Computed values

| Compound | Space group | System | measured | Functional | Remark | Result |
|---|---|---|---|---|---|---|
| Ni2CuIn2 | P-3m1, trigonal | cobalt substituting for copper, 1 out of 6 | - | PET-OMat-S (machine-learned potential) | - | substitution energy 0.60 eV |
| Ca3PbGe2O8 | C2, monoclinic | - | - | GGA-PBEsol | - | mean distance from Ca to its 6 nearest neighbours 2.385 Å; mean distance from Pb to its 6 nearest neighbours 2.530 Å |
| 3C-silicon carbide | - | vanadium substituting for silicon, x_V = 12.5% | undoped SiC (β, sphalerite, F-43m): band gap = 2.3 eV (298 K) | TPSSh | - | calculated widest gap near the Fermi level 1.540 eV; calculated gap between filled and empty levels 0.000 eV; net spin moment of the cell 1 μB; largest spin moment on one atom 0.970 μB |
| Ru2PtAl3 | Cmmm | Cd substituting for Al (14-fold site), 1 in 12 | - | WC | - | density of states within about 0.4 eV of the Fermi level 0.477 states/eV per atom |
| Ca2Mg3Ag | P63/mmc, hexagonal | - | - | PET-OMat-S (machine-learned potential) | - | lowest optical phonon at the zone centre (negative if imaginary) 52.02 cm⁻¹ |
| Ta2VO6 | P42/mnm, tetragonal | cobalt substituting for tantalum, 1 out of 8 | - | r²SCAN | not the ground state | substitution energy 3.74 eV |
| BeTlSbCl6 | P3, trigonal | sheet, thickness of 2 layers | - | r²SCAN | - | hole mass (harmonic mean over directions) 4.383 m_e |
| Zr2VCN2 | P3m1, trigonal | neutral vacancy on the carbon sublattice, periodic cell with 24 atoms | - | r²SCAN | doubtful | net spin moment of the cell 0.041 μB; largest spin moment on one atom 1.548 μB |
| Li4NbFe3O12 | P2 | neutral Li-on-Fe antisite (site 3 of 3), 40-atom cell | - | r2SCAN+rVV10 | not the ground state | net spin moment of the cell 15 μB; largest spin moment on one atom 2.386 μB |
| trigonal selenium | P3121, trigonal | substitutional magnesium impurity, x_Mg = 3.7% | undoped Se (hexagonal selenium, P3121): band gap = 1.8 eV (quoted experimental value) | HSE06 | - | calculated widest gap near the Fermi level 1.269 eV; calculated gap between filled and empty levels 1.269 eV |
| Pb2Sn2S3Te | Pmm2 | - | - | r²SCAN | - | lattice constant a 4.247 Å; lattice constant b 6.066 Å; lattice constant c 8.722 Å; density 6.471 g/cm³; mean distance to the nearest neighbour 2.873 Å; mean distance from S to its 6 nearest neighbours 3.021 Å |
| (100)-oriented Nb6VPt surface | I4/mmm, tetragonal | 9.1 Å thick layer | - | HSE06 | - | calculated band gap 0.00 eV |
| Ba3SrTa2O9 | P-3m1, trigonal | carbon substituting for oxygen (6-fold site), x_C = 11.1% | - | r2SCAN+SOC | - | net spin moment of the cell 1.999 μB; largest orbital moment on one atom, in size 0.010 μB |
| BaCuAs | I41md | - | - | PET-OMat-S+D3(BJ) (machine-learned potential) | - | lowest optical phonon at the zone centre (negative if imaginary) 76.45 cm⁻¹ |
| (110)-oriented LaTl5S4 surface | C2/m, monoclinic | 8.1 Å thick layer | - | GGA-PBEsol | - | electron affinity 3.62 eV |
| ordered PtNi3Ge1.5Si2.5 | Pm, monoclinic | neutral vacancy on the silicon sublattice (site 4 of 5), relative to the pure elements, supercell of 32 atoms | - | r2SCAN+rVV10 | - | formation energy 2.01 eV |
| Rb2CoS2 | Ibam, orthorhombic | - | - | HSE06 | not the ground state | calculated widest gap near the Fermi level 2.833 eV; calculated gap between filled and empty levels 2.833 eV; largest spin moment on one atom 2.595 μB |
| (100)-oriented YFeSi surface | P4/nmm, tetragonal | 10.0 Å thick layer | - | AM05 | - | density of states within about 0.2 eV of the Fermi level 0.966 states/eV per atom; spin polarisation near the Fermi level -40.03 %; largest spin moment on one atom 1.427 μB |
| Ti2RuNiSb2 | I-42d, tetragonal | - | - | GGA-PBEsol | - | lowest optical phonon at the zone centre (negative if imaginary) 107.8 cm⁻¹ |
| ordered ZnIn1.5Al0.5O4 | R-3m, rhombohedral | lead substituting for indium, 1 out of 6 | - | LDA | - | calculated widest gap near the Fermi level 0.844 eV; calculated gap between filled and empty levels 0.000 eV |
| (010)-oriented YBiO4 surface | C2/c, monoclinic | 5.5 Å thick layer | - | HSE06 | - | calculated band gap 2.98 eV |
| CsRbHgF6 | P3m1, trigonal | - | - | r2SCAN+D4 | - | density of states within about 0.4 eV of the Fermi level 0.602 states/eV per atom |
| Cd7S6Se | P1, triclinic | indium substituting for cadmium (site 4 of 7), 1 out of 14 | - | HSE06 | doubtful: it includes the strain energy of another functional's geometry | substitution energy 1.10 eV |
| NaTePO5 | P-1, triclinic | nitrogen substituting for oxygen (site 5 of 5), 1 out of 20 | - | r2SCAN0 | - | calculated gap between filled and empty levels 3.307 eV; net spin moment of the cell 1 μB; largest spin moment on one atom 0.580 μB |
| La4RhIn | C2/c, monoclinic | - | - | HSE06 | - | calculated band gap 0.00 eV |
| PdAu3Cu3Sn5 | Cm, monoclinic | neutral vacancy on the copper sublattice (next to 1 Au, 1 Cu, 1 Pd and 5 Sn), relative to the pure elements, supercell of 36 atoms | - | r2SCAN+SOC | doubtful: it includes the strain energy of another functional's geometry | formation energy 0.37 eV |
| CdBi2S4 | C2/m, monoclinic | - | - | MACE-MPA-0 (machine-learned potential) | - | volume 25.5 Å³/atom |
| NbIr | Pmma, orthorhombic | copper substituting for niobium (site 2 of 2), 1 out of 12 | - | SevenNet-l3i5 (machine-learned potential) | - | substitution energy 0.61 eV |
| epsilon-tricobalt nitride | - | phosphorus substituting for nitrogen, 1 out of 6 | - | LDA | doubtful: it includes the strain energy of another functional's geometry | substitution energy 1.50 eV |
| LaAuSb | P63/mmc, hexagonal | tin substituting for antimony, 1 out of 12 | - | HSE06 | doubtful: it includes the strain energy of another functional's geometry | substitution energy 0.48 eV |
| (100)-oriented Pb3CdS4 surface | Imm2, orthorhombic | 8.1 Å thick layer | - | GGA-PBEsol | - | ionization potential 4.82 eV |
| (100)-oriented BeCd2SeTe2 surface | I-4m2, tetragonal | 10.6 Å thick layer | - | r2SCAN+D3(BJ) | doubtful: it includes the strain energy of another functional's geometry | surface energy 0.44 J/m2 |